MgCd2GeO4 (space group No. 38) (in the unit cell of MgCd2SnO4) was studied in GGA-PBE, where its mean distance to the nearest neighbour equals 2.069 Å and its mean distance from the Ge site to its 4 nearest neighbours equals 2.034 Å.

In2AlP3 (space group I-4m2) was studied in LDA, where its volume equals 23.4 Å³/atom.

ordered W0.25Mo0.75S2 (space group No. 25) was studied in GLLB-SC, where its computed band gap equals 1.39 eV.

La2MnCoPb2 (space group No. 115) was studied in WC (remark: doubtful: it includes the strain energy of another functional's geometry), where its energy of formation equals -0.13 eV/atom.

Cu2CdSnO4 (space group No. 12) (biaxial ε∥ = -1%, (001) plane) was studied in PBE+D3(BJ), where its volume equals 14.3 Å³/atom.

beta-quartz GeO2 was studied in r²SCAN+D3(BJ) (remark: doubtful: it includes the strain energy of another functional's geometry), where its energy of formation equals -1.65 eV/atom. When GeO2 (phase not stated) is measured, the formation enthalpy is -138.7 kcal/mol, or -2.005 eV/atom (crystalline).

Ta3Ti2WN6 (space group P3) (+2.4% biaxial strain in the (0001) plane) was studied in CHGNet 0.3.0 (machine-learned potential), where its volume equals 11.4 Å³/atom.

Within GGA-PBEsol, cubic LaAlO3 (uniaxial [110] strain of +1%) is found to have a volume of 10.8 Å³/atom. In experiments on unstrained LaAlO3 (Pm-3m), the volume is 11.11 Å³/atom (diffraction).

Within r²SCAN+rVV10, CuO (space group No. 131) (in the unit cell of AgO) is found to have a density of states within about 0.2 eV of the Fermi level of 0.601 states/eV per atom and a mean Fermi velocity of 2.843 10⁵ m/s.

Li2FeHfF8 (space group No. 82) was studied in r²SCAN, where its largest spin moment on one atom equals 3.730 μB.

B4N3P (space group Cm) (+0.75% biaxial strain in the (001) plane) was studied in GFN1-xTB (tight binding), where its hole mass (harmonic mean over directions) equals 0.549 m_e, its energy relative to the unstrained cell equals 1.639 meV/atom and its mean in-plane stress, positive in tension equals 4.723 GPa.

Within GGA-PBEsol, Cs2WCl6 (space group No. 225) (in the unit cell of Rb2WCl6) is found to have a Poisson's ratio (Hill average) of 0.302, a longitudinal speed of sound in a polycrystal of 2.734 km/s, a transverse speed of sound in a polycrystal of 1.457 km/s and an elastic Debye temperature of 162.4 K.